DFT results

formula & symmetry & system & measured & functional & remark & result \\
\hline
tetragonal Cs$_2$PbGeBr$_6$ & I4/mmm & I-for-Br substitution, 1 in 18 & - & GGA-PBEsol & - & calculated maximum bandgap in the neighbourhood of the Fermi energy 0.836 eV; calculated E$_{LUMO}$ − E$_{HOMO}$ 0.836 eV \\
K₅RbAs₂ & P3m1 & neutral Va(K) center (next to 3 As, 3 K and 3 Rb), 24 atoms/cell & - & DD-r2SCANH & doubtful: the run may have ended in a false, metastable or unconverged electronic or spin state & calculated maximum bandgap in the neighbourhood of the Fermi energy 0.551 eV; calculated E$_{LUMO}$ − E$_{HOMO}$ 0.288 eV; maximum spin magnetic moment on a single atom 0.142 μB \\
tetragonal BaWO$_4$ & - & neutral F in an interstitial position, 24-atom cell & - & r²SCAN & - & calculated maximum bandgap in the neighbourhood of the Fermi energy 3.107 eV; calculated E$_{LUMO}$ − E$_{HOMO}$ 1.591 eV \\
CuAu-ordered CuInS$_2$ & - & Pb-for-In substitution, 1 in 8 & undoped CuInS2 (tetragonal, I-42d): band gap 1.5 eV (direct) & r2SCAN+rVV10 & - & calculated maximum bandgap in the neighbourhood of the Fermi energy 0.711 eV; calculated E$_{LUMO}$ − E$_{HOMO}$ 0.000 eV \\
orthorhombic Mg$_2$CdZn$_2$O$_5$ & Imm2 & Mn-for-Zn substitution (site 1 of 2), 1 in 10 & - & GW (G0W0@r2SCAN) & - & calculated maximum bandgap in the neighbourhood of the Fermi energy 1.238 eV; calculated E$_{LUMO}$ − E$_{HOMO}$ 1.238 eV \\
rhombohedral Ag$_3$CuF$_8$ & R$\bar{3}$m & - & - & HSE & - & calculated maximum bandgap in the neighbourhood of the Fermi energy 2.723 eV; maximum spin magnetic moment on a single atom 1.167 μB \\
rhombohedral AcIrH$_6$ & R$\bar{3}$m & Lu-for-Ac substitution, 1 in 4 & - & OFR2 & - & calculated maximum bandgap in the neighbourhood of the Fermi energy 3.079 eV; calculated E$_{LUMO}$ − E$_{HOMO}$ 3.079 eV \\
hexagonal AlB$_2$N$_3$ & P6$_3$mc & Si-for-Al substitution, 12.5% Si & - & HSE & - & calculated maximum bandgap in the neighbourhood of the Fermi energy 4.280 eV; calculated E$_{LUMO}$ − E$_{HOMO}$ 0.000 eV; cell spin magnetic moment 1 μB; maximum spin magnetic moment on a single atom 0.051 μB \\
CdHg2ZnS4 & P3m1 & Sb substituting for Cd, 1 in 4 & - & r²SCAN & - & calculated maximum bandgap in the neighbourhood of the Fermi energy 0.599 eV; calculated E$_{LUMO}$ − E$_{HOMO}$ 0.000 eV \\
Ni$_2$SiO$_4$ spinel & - & Be-for-Ni substitution, 12.5% Be & - & SCAN0 & - & calculated maximum bandgap in the neighbourhood of the Fermi energy 6.393 eV; calculated E$_{LUMO}$ − E$_{HOMO}$ 6.393 eV; cell spin magnetic moment 14 μB; maximum spin magnetic moment on a single atom 1.760 μB \\
Ga3Al2P5 & C2 & Si substituting for P (site 3 of 3), 1 in 15 & - & r²SCAN & - & calculated maximum bandgap in the neighbourhood of the Fermi energy 1.667 eV; calculated E$_{LUMO}$ − E$_{HOMO}$ 0.000 eV \\
monoclinic La$_2$MoO$_6$ & P2$_1$/c & neutral La vacancy, 36-atom cell & undoped La2MoO6 (I-42m): band gap 3.65 eV (powder, absorption edge from reflection spectrum) & GGA-PBEsol & doubtful & calculated maximum bandgap in the neighbourhood of the Fermi energy 1.791 eV \\
monoclinic Pb$_4$Hf$_3$TiO$_{12}$ & Pm & Sb-for-Pb substitution (site 3 of 3), 1 in 8 & - & HSE & - & calculated maximum bandgap in the neighbourhood of the Fermi energy 2.315 eV; calculated E$_{LUMO}$ − E$_{HOMO}$ 1.577 eV; cell spin magnetic moment 1 μB; maximum spin magnetic moment on a single atom 0.744 μB \\
monoclinic In$_3$Ga$_3$SeTe$_5$ & Cm & Al-for-Ga substitution (site 2 of 3), 1 in 9 & - & r2SCAN+D3(BJ) & - & calculated maximum bandgap in the neighbourhood of the Fermi energy 1.181 eV; calculated E$_{LUMO}$ − E$_{HOMO}$ 1.181 eV \\
cubic GaN & - & - & band gap 3.3 eV (zincblende, 0 K, direct) & mBEEF & - & calculated maximum bandgap in the neighbourhood of the Fermi energy 2.098 eV; calculated E$_{LUMO}$ − E$_{HOMO}$ 2.098 eV \\
rhombohedral LaAlB$_2$O$_6$ & R$\bar{3}$ & S-for-O substitution, 4.17% S & - & DSH & - & calculated maximum bandgap in the neighbourhood of the Fermi energy 7.506 eV; calculated E$_{LUMO}$ − E$_{HOMO}$ 7.506 eV \\
tetragonal Sr$_3$SiO$_5$ & P4/ncc & Ir-for-Sr substitution (6-fold site), 1 in 12 & - & M08-SO & - & calculated maximum bandgap in the neighbourhood of the Fermi energy 5.629 eV; calculated E$_{LUMO}$ − E$_{HOMO}$ 5.629 eV; cell spin magnetic moment 1 μB; maximum spin magnetic moment on a single atom 0.894 μB \\
rhombohedral RbTlS & R3m & Ra-for-Rb substitution, 1 in 12 & - & HISS & - & calculated maximum bandgap in the neighbourhood of the Fermi energy 1.526 eV; cell spin magnetic moment 1 μB; maximum spin magnetic moment on a single atom 0.092 μB \\
orthorhombic Sc$_3$InAl$_2$N$_6$ & Pmmm & - & - & GGA-PBEsol & - & calculated maximum bandgap in the neighbourhood of the Fermi energy 0.693 eV; calculated E$_{LUMO}$ − E$_{HOMO}$ 0.693 eV \\
chalcopyrite CdSiAs$_2$ & - & Tl-for-Cd substitution, 12.5% Tl & undoped CdSiAs2 (I-42d): band gap 1.55 eV & HSE & - & calculated maximum bandgap in the neighbourhood of the Fermi energy 0.690 eV; calculated E$_{LUMO}$ − E$_{HOMO}$ 0.000 eV \\
HfGe4SiN8 & R3m & O substituting for N (next to 1 Si), 1 in 32 & - & r2SCAN+D3(BJ)-ATM & - & calculated maximum bandgap in the neighbourhood of the Fermi energy 1.807 eV; calculated E$_{LUMO}$ − E$_{HOMO}$ 0.000 eV \\
ilmenite-type ZnGeO3 & R-3 & Hf substituting for Zn, 1 in 8 & - & PBEsol0 & doubtful & calculated maximum bandgap in the neighbourhood of the Fermi energy 2.593 eV \\
tetragonal SnGe$_6$Si & I$\bar{4}$ & Al-for-Ge substitution (site 2 of 3), 1 in 24 & - & HSE & doubtful: the cell isn't fully relaxed & calculated maximum bandgap in the neighbourhood of the Fermi energy 0.430 eV; calculated E$_{LUMO}$ − E$_{HOMO}$ 0.000 eV \\
rhombohedral BiAlO3 & R3c & Pt substituting for Al, 1 in 8 & - & HSE & - & calculated maximum bandgap in the neighbourhood of the Fermi energy 1.882 eV; calculated E$_{LUMO}$ − E$_{HOMO}$ 1.537 eV; cell spin magnetic moment 1 μB; maximum spin magnetic moment on a single atom 0.613 μB \\